## TiTaMn4 (F-43m, #216)
DFT-r2SCAN results
bulk modulus B_0: 130 GPa

## Ba4La4Cu4O9(BO3)3 (Pmm2)
r2SCAN+U results
plasma frequency ω_p: 1.28 eV
RMS Fermi velocity: 3.84 ×10⁵ m/s
interconnect figure of merit ρλ: 119 ×10⁻¹⁶ Ω m²
minimum plasma frequency: 0.04 eV
largest principal plasma frequency: 2.22 eV
resistivity–mean free path product along the best axis: 39.6 ×10⁻¹⁶ Ω m²

## Ba3Pt2Ag2Zn4 (P-3m1, #164)
DFT-r2SCAN results
mean Ba Bader volume: 27.7 Å^3
mean Pt Bader volume: 32.6 Å^3
mean Ag Bader volume: 28.7 Å^3
mean Zn Bader volume: 20.4 Å^3

## LiBaPuSe3 (Cmcm, #63)
r2SCAN+rVV10 shifted to the HSE06 gap results
RI at 589 nm (along a): 2.54
b-axis refractive index at 589 nm: 2.39
refractive index for 589 nm light polarised parallel to the c-axis: 2.57

## Ti8IrSi2 (C2/m, #12)
DFT-r2SCAN results
imaginary part of the interband dielectric function at 3 eV: 16
imaginary part of the interband dielectric function at 5 eV: 8.7

## YMg2GaGe2 (Pmc21, #26)
DFT-r2SCAN results
real part of the dielectric function at 633 nm: 2.4
imaginary relative permittivity (2nk) at 633 nm: 25

## La2FePtSi4 (Amm2)
DFT-r2SCAN results
Fe-site V_zz: 2.32 ×10²¹ V/m²
η_Q(Fe): 0.81

## KN3O4 (P21/c)
DFT-r2SCAN results
slope of E_g versus pressure: -13.8 meV/GPa
computed hydrostatic deformation potential of the gap (dE_g/dlnV): 0.25 eV
computed a_V (lowest direct gap): 0.28 eV
modulus of hydrostatic compression: 18.2 GPa

## C16H28CoN10O10 (P-1, #2)
r2SCAN+rVV10 results
average Bader charge of Co: 1.44 e
average Bader charge of C: 0.65 e
average Bader charge of O: -1.28 e
average Bader charge of N: -0.86 e
average Bader charge of H: 0.34 e

## KLiRuCl6 (P-31c, #163)
r2SCAN+rVV10 results
computed direct gap E_g^dir: 0.40 eV

## Sc2Zr4Ge3C3 (C2/c, #15)
DFT-r2SCAN results
nearest-neighbour Zr–C distance: 2.28 angstrom
nearest-neighbour Sc–C distance: 2.31 angstrom
nearest-neighbour Sc–Ge distance: 2.82 angstrom
nearest-neighbour Zr–Ge distance: 2.83 angstrom

## Sc2CO (C2/c, #15)
DFT-r2SCAN results
real part of the dielectric function at 633 nm: 7.9
imaginary relative permittivity (2nk) at 633 nm: 7.6

## ScNb3(PO4)6 (R3, #146)
r2SCAN shifted to the HSE06 gap results
static index of refraction (electronic only): 1.78
electronic part of the relative permittivity (ε_el): 3.15
refractive index n (λ = 589 nm): 1.82
zero-frequency electronic birefringence Δn(0): 0.014
double refraction for 589 nm light: 0.017
Abbe coefficient: 24

## Na2MgGeS4 (I-4)
DFT-r2SCAN results
size of the Ge NMR quadrupolar coupling C_Q: 11.0 MHz
Ge NQR frequency ν_NQR (highest line): 1.83 MHz
S-site V_zz: 14.6 ×10²¹ V/m²
η_Q(S): 0.12
size of the S NMR quadrupolar coupling C_Q: 24.5 MHz
S NQR frequency ν_NQR (highest line): 12.3 MHz

## PtAlO2 (R-3m, #166)
DFT-r2SCAN results
reflectance at 450 nm: 32 %
reflectance at 550 nm: 28 %
reflectance at 633 nm: 40 %
reflectance at 650 nm: 42 %

## ordered MgSiAs1.5P0.5 (C2, #5)
DFT-r2SCAN results
slope of E_g versus pressure: -41.4 meV/GPa
computed hydrostatic deformation potential of the gap (dE_g/dlnV): 2.83 eV
computed a_V (lowest direct gap): 2.83 eV
modulus of hydrostatic compression: 68.3 GPa

## TiNb3N4 (Pm-3m)
DFT-r2SCAN results
Fermi-level DOS projected onto Ti 3d orbitals (per eV per Ti atom): 0.83
Fermi-level DOS projected onto Nb 4d orbitals (per eV per Nb atom): 0.72
Fermi-level DOS projected onto N 2p orbitals (per eV per N atom): 0.14

## Y4AuZn2Al (R-3m, #166)
DFT-r2SCAN results
imaginary part of the interband dielectric function at 3 eV: 13
imaginary part of the interband dielectric function at 5 eV: 4.6

## BaPa2S6 (P-31m, #162)
r2SCAN+rVV10 results
computed min. direct gap (incl. SOC): 1.95 eV

## C2H4K2N2O5 (P21/c, #14)
r2SCAN + spin-orbit coupling results
energy separation of the spin-split valence bands: 0.00 meV
valence-band spin-splitting constant: 0.00 eV Å
conduction band spin-splitting energy: 0.00 meV
conduction-band spin-splitting coefficient α: 0.00 eV Å

## NiMn2(PO4)3 (C2)
r2SCAN+U results
Ni 3d orbital occupancy per atom: 8.2
normalized first moment of the occupied Ni 3d projected density of states about the VBM: -3.62 eV
Mn 3d orbital occupancy per atom: 4.8
normalized first moment of the occupied Mn 3d projected density of states about the VBM: -4.49 eV
P 3p orbital occupancy per atom: 1.0
normalized first moment of the occupied P 3p projected density of states about the VBM: -6.09 eV

## K3AgSn3Se8 (P4/nbm)
r2SCAN+rVV10 results
average Bader charge of K: 0.81 e
average Bader charge of Ag: 0.29 e
average Bader charge of Sn: 1.27 e
average Bader charge of Se: -0.82 e

## C6H8Br2Cl4N4Pd (C2/c)
r2SCAN+rVV10 results
n-type DOS effective mass: 8.2 m_0
effective DOS N_c (T = 300 K): 5.9e+20 per cm³
energy difference between the first and second conduction bands: 0.00 eV
effective mass (holes): 43 m_0
m_h* (DOS): 15 m_0
hole effective density of states (Nv) at 300 K: 1.4e+21 per cm³

## BiXeF7 (P21/c, #14)
r2SCAN+rVV10 results
mean Bi Bader volume: 11.8 Å^3
mean Xe Bader volume: 29.7 Å^3
mean F Bader volume: 15.6 Å^3

## CeRu3Si2 (P6/mmm, #191)
DFT-r2SCAN results
remark: metallic, and in good metals electrons carry most of the heat
ratio of bulk to shear moduli (K/G): 2.68
v_l: 5.67 km/s
transverse speed of sound: 2.83 km/s
v_m: 3.17 km/s
Debye temperature: 373 K
minimum phonon thermal conductivity: 0.98 W/m·K

## Gd6TcO12 (R-3, #148)
DFT-r2SCAN results
absolute difference between majority- and minority-spin VBM energies: 0.92 eV
energy separation between the spin-up and spin-down conduction band minima: 0.40 eV

## AgAlS2 (R-3m, #166)
r2SCAN + spin-orbit coupling results
energy separation of the spin-split valence bands: 0.00 meV
valence-band spin-splitting constant: 0.00 eV Å
conduction band spin-splitting energy: 0.00 meV
conduction-band spin-splitting coefficient α: 0.00 eV Å

## Bi6Ti3TeO18 (P1)
r2SCAN shifted to the HSE06 gap results
static index of refraction (electronic only): 2.33
electronic part of the relative permittivity (ε_el): 5.45
refractive index n (λ = 589 nm): 2.42
zero-frequency electronic birefringence Δn(0): 0.039
double refraction for 589 nm light: 0.047
Abbe coefficient: 22

## AgCrF6 (P-1, #2)
r2SCAN+U shifted to the HSE06 gap results
refractive index for 589 nm light polarised at an angle of 12° to the b-axis: 1.98
index of refraction at 589 nm for light polarized 39° from the c-axis: 2.11
n (λ = 589 nm, E at 50° to a): 2.26

## Y6Ge2SbS3 (C2/m, #12)
DFT-r2SCAN results
mean Y Bader volume: 16.0 Å^3
mean Ge Bader volume: 34.1 Å^3
mean Sb Bader volume: 38.2 Å^3
mean S Bader volume: 29.8 Å^3

## MnAu6In2 (P42/mnm)
DFT-r2SCAN results
In 5p orbital occupancy per atom: 2.6
centre of gravity of the occupied In 5p states with respect to the Fermi energy: -4.23 eV

## CaF2 (P-62m, #189)
DFT-HSE06 results
computed direct gap E_g^dir: 9.37 eV
computed band gap in the presence of spin-orbit coupling: 9.35 eV
observed: CaF2 (Fm-3m): smallest direct gap = 12.1 eV (far-UV reflectance), band gap = 12.0 eV (approximate value)